DFT results

Within GGA-PBEsol, CaO₄ [No. 15] is found to have an atomic volume of 10.8 Å3/atom.
Within GGA-PBEsol, Ti₃InN [No. 221] ((111)-plane biaxial strain: -2.4%) is found to have an atomic volume of 14.0 Å3/atom.
SiGe₅O₁₂ [No. 8] (under 4.5 GPa pressure) was studied in PET-MAD-S 1.6 (machine-learned potential), where its atomic volume equals 12.9 Å3/atom.
Within r²SCAN, MnPb₄ [No. 69] ((001)-plane biaxial strain: -2%) (remark: not the ground state) is found to have an atomic volume of 28.9 Å3/atom.
Within r²SCAN, Pt3Se [Cmcm] (at 12 GPa) is found to have an atomic volume of 15.7 Å3/atom.
Sc₃Y₂Ga₂N₇ [No. 160] was studied in HSE, where its atomic volume equals 11.6 Å3/atom.
When C10H4Br4N2 (Cc) at ambient pressure is measured, the volume is 15.21 Å³/atom (110 K, diffraction). Within PET-MAD-S 1.6+D3(BJ) (machine-learned potential), C₁₀H₄Br₄N₂ [No. 9] (under 6 GPa pressure) is found to have an atomic volume of 11.9 Å3/atom.
Experiment gives C3H6O (P21/c) a volume of 8.06 Å³/atom (293 K, diffraction). C₃H₆O [No. 14] was studied in r2SCAN+D4, where its atomic volume equals 8.3 Å3/atom.